* ZnBa₂Sb₂ (space group Ibam, #72): MPB, on r2SCAN with the gap of HSE06 (remark: the shortest wavelength that was tried) shortest wavelength with anomalous dispersion in a waveguide 1682 nm
* W₂Ba₂N₅ (space group C2/m, #12): r2SCAN+rVV10 thermal-conductivity-weighted median phonon mean free path at 300 K from r2SCAN BTE calculations 4.1 nm, fractional four-phonon contribution to the inverse lifetime of heat-carrying phonons at 300 K from Boltzmann transport theory at the r2SCAN level 22.6 %
* Mn₂Ca₃Si₃O₁₂ (space group I4₁/a, #88): r2SCAN+U theoretical density 3.82 g/cm^3, E_compound − E_competing phases 5 meV/atom
* Cd3Zn2TeSe4 (space group Imm2): AMSET without the carriers' screening of phonons (r2SCAN's bands fitted to HSE06's, with spin-orbit coupling) relative contribution of polar optical phonons to electron scattering in the pure crystal at 600 K 97 %, n-type power factor anisotropy at 600 K (AMSET, best-axis peak over worst-axis value at the same doping) 1.1, peak n-type thermoelectric power factor S²σ at 600 K along the most favorable axis, from AMSET 4.4 μW/(cm K²), electron conductivity σ_n at 600 K (10¹⁹ electrons/cm³, AMSET) 209 S/cm, AMSET carrier mobility at an n-type doping level of 10¹⁹ cm⁻³ and T = 600 K 130 cm2/V·s
* (105) Ir₂Hf₂La surface (space group I4/mmm, #139): r²SCAN E_surf 1.63 J/m^2
* IrSc₃O (space group Cmcm, #63): r²SCAN ω_p,mid/ω_p,max (principal values) 0.95, solar-weighted absorptance of a planar surface 50 %, light transmittance τ_v of a layer of thickness 10 nm under daylight illumination 38 %, −ε′/ε″ (633 nm) 0.06, reflectivity at 633 nm 48 %, 633 nm reflectivity contrast between light polarizations 20 points
* rhodium(III) oxide(II), (211) face: r²SCAN E_surf 1.96 J/m^2
* Ba4Nb2O9 (space group P-62m): HSE computed minimum direct band gap 4.92 eV
* Pd₃Te₄ (space group C2/m, #12): Eliashberg theory (on r2SCAN's linear response, with PBEsol's spin-orbit correction) Sommerfeld coefficient γ (r2SCAN, SOC-corrected where applicable) 10.62 mJ/(mol K²), r2SCAN superconducting critical temperature from the anisotropic Eliashberg equations with any spin–orbit coupling (SOC) correction applied 0.6 K, electron-phonon interaction constant λ 0.48, isotropic Eliashberg T_c 0.6 K, r2SCAN London penetration depth λ_L in the clean limit, including any SOC correction 64 nm, intrinsic coherence length ξ_0 (r²SCAN, SOC-corrected where applicable) 835 nm; vs measured: Pd1.5Te2 (alloy): superconducting temperature 2.21 K
* PrNi2As2 (space group P4/nmm): r2SCAN, from the optical spectrum free-carrier plasma energy 3.93 eV
* pyr-iron(III) fluoride: Boltzmann equation in r2SCAN+U (remark: without scattering by spins) κ_L,max/κ_L,min at 300 K from the r²SCAN+U phonon BTE 1.00, lowest directional κ_L at 300 K (r2SCAN+U, phonon BTE) 5.02 W/m-K, κ_l,avg at T = 300 K from r²SCAN+U 5.02 W/m-K
* Ni₁₂K₂As₇ (space group P6̄, #174), compare: mixture: PBEsol against the same mixture PBEsol energy relative to the mixture of competing phases 65 meV/atom
* Cd₃K₂GeAs₄ (space group P3̄m1, #164): r²SCAN net magnetization 0.00 μB/atom
* Na2Cu5Si4O14 (space group P-1): r2SCAN+U (remark: without LO-TO splitting) highest optical phonon frequency at Γ 1030 cm-1
* (221) BiNbTi₂ surface (space group P4₂/mmc, #131): r²SCAN E_surf 1.47 J/m^2
* Al₄Se₃S₂ (space group C2/m, #12), element: Al: a learned potential, harmonic, on a structure that the potential relaxed and DFT didn't minimum optical mode frequency at Γ from a machine-learning force field (MLFF, imaginary modes negative) 100 cm-1, MLIP highest zone-center phonon frequency without the non-analytical correction 376 cm-1, phonon ω_min over cell-doubling q (ML potential, < 0 if imaginary) 45 cm-1, MLIP minimum phonon frequency ω_min (negative if imaginary, otherwise 0) 0 cm-1, maximum phonon frequency (machine-learning potential) 404 cm-1, MLIP-predicted mean phonon wavenumber 203 cm-1
* LaAuO3 (space group Pbcm): a photodiode's simulation (drift-diffusion, with HSE06's gap and AMSET on r2SCAN's bands) photodetector bandwidth 0.59 GHz, bandwidth-efficiency product 0.59 GHz, saturation current density J_sat 79.0 A/cm², quantum efficiency under 266 nm illumination 100 %
* wurtsalt ZrZnN₂: Boltzmann equation in r2SCAN r2SCAN BTE coherent share of κ_lat at 300 K 3.02 %, κ_L,max/κ_L,min at 300 K (r2SCAN, BTE) 1.12, lattice contribution to the thermal conductivity along the least conducting axis at 300 K, calculated by solving the BTE with the r²SCAN functional 7.34 W/m-K, average relative linewidth ⟨Γ/ω⟩ at 300 K from the r2SCAN phonon Boltzmann equation 3.41 %, Tr(κ_L)/3 (r2SCAN, T = 300 K) 7.94 W/m-K
* La2Co2Ge2N (space group C2/m), (111) surface: r²SCAN work function φ 3.09 eV
* In₂Ba₂Se₅ (space group Pbca, #61): HSE computed band gap 2.35 eV
* zincblende mercury selenide (space group F4̄3m, #216): r2SCAN+rVV10 V/N 29.0 Å³ per atom; vs measured: volume 28.07 Å³/atom (diffraction)
* VGaMn₃Se₈ (space group R3m, #160): r²SCAN theoretical density 5.25 g/cm^3, E_compound − E_competing phases 39 meV/atom, E_coh 3.63 eV/atom
* Al₃RhZr₂ (space group R3̄m, #166): r²SCAN V/N 17.1 Å³ per atom
* PdTe₄ (space group Pmna, #53): r²SCAN imaginary part of the interband dielectric function averaged over 800–2500 nm 43.7, ⟨σ_abs⟩/V over the 700–1350 nm band for a small sphere in H₂O 3.7 μm² per μm³, ⟨σ_abs⟩/V over the 400–700 nm band for a small sphere in H₂O 14.7 μm² per μm³
* SnPN3 (space group P21): HSE computed band gap 3.65 eV
* (121) MgAg₂SiTe₄ surface (space group I4̄, #82): r2SCAN+rVV10 (remark: may be polar) E_surf 0.47 J/m^2
* sodium pentafluorotellurate(IV) (space group Pnma, #62): r2SCAN+rVV10 V/N 14.7 Å³ per atom; vs measured: volume 15.44 Å³/atom (diffraction)
* VTaO₄ (space group I4₁md, #109): HSE phonon mean free path at 50% cumulative lattice thermal conductivity at 300 K (BTE, HSE06) 74.0 nm, 4-phonon scattering normalised by total scattering for heat-transporting modes at 300 K (phonon Boltzmann equation, HSE06 hybrid DFT) 5.3 %, relative increase in HSE06 κ_ph at T = 300 K with all elements monoisotopic 0.04 %
* K3SbS4 (space group I-43m), (110) surface: r2SCAN+rVV10 (remark: may be polar) E_surf 0.77 J/m^2
* InFeLi₂O₄ (space group I4̄m2, #119): r2SCAN+U V/N 10.0 Å³ per atom
* Mg₂BiO₄ (space group Fd3̄m, #227): r²SCAN theoretical density 6.19 g/cm^3, E_compound − E_competing phases 59 meV/atom, E_coh 4.55 eV/atom
* Ga₂CaLi₃ (space group Cmcm, #63): r²SCAN formation enthalpy -0.33 eV/atom